Computed values

When BiInS$_{3}$ [Pnma] is calculated with DFT-LDA, the theoretical largest gap near E$_{F}$ is 1.381 eV and the theoretical energy gap between occupied and unoccupied states is 1.381 eV. Experimentally, BiInS3 (Pnma) has a band gap of 1.3 eV (film, 500 nm, optical absorption).
When a neutral Ga self-interstitial in ScGaO$_{3}$ [R3] (40-atom cell) is calculated with r2SCAN meta-GGA, the largest displacement of a host atom is 1.619 Å.
We ran optB88-vdW on a neutral H interstitial in Cd5ZnTe6 [Pm] (24-atom cell, from the pure elements) and found that its defect formation enthalpy ΔH$_{f}$ is 1.56 eV.
We ran DFT (PBEsol) on a neutral Fe vacancy in Sr3ZrFe2O9 [P-3m1] (45-atom cell, from the pure elements) and found that its defect formation enthalpy ΔH$_{f}$ is 5.47 eV.
We ran HSE06 hybrid DFT on the TiAg$_{4}$(100) surface [I4/m] (9.6 Å film) and found that its workfunction is 4.33 eV.
When Cu$_{4}$AgPd$_{2}$In$_{3}$Sn$_{2}$ [Cm] is calculated with HSE06 hybrid DFT, the theoretical band gap is 0.00 eV.
We ran r2SCAN meta-GGA on the neutral H interstitial in SnGe$_{6}$ [R$\bar{3}$m] (42-atom cell) and found that its D(E) averaged from about 0.4 eV below to about 0.4 eV above E$_{F}$ is 0.095 states/eV per atom.
When a thin (110)-oriented layer of NiAu$_{2}$Zn (about 8 Å thick, with Cu for the outermost Au) is calculated with HSE06 hybrid DFT, the theoretical band gap is 0.00 eV.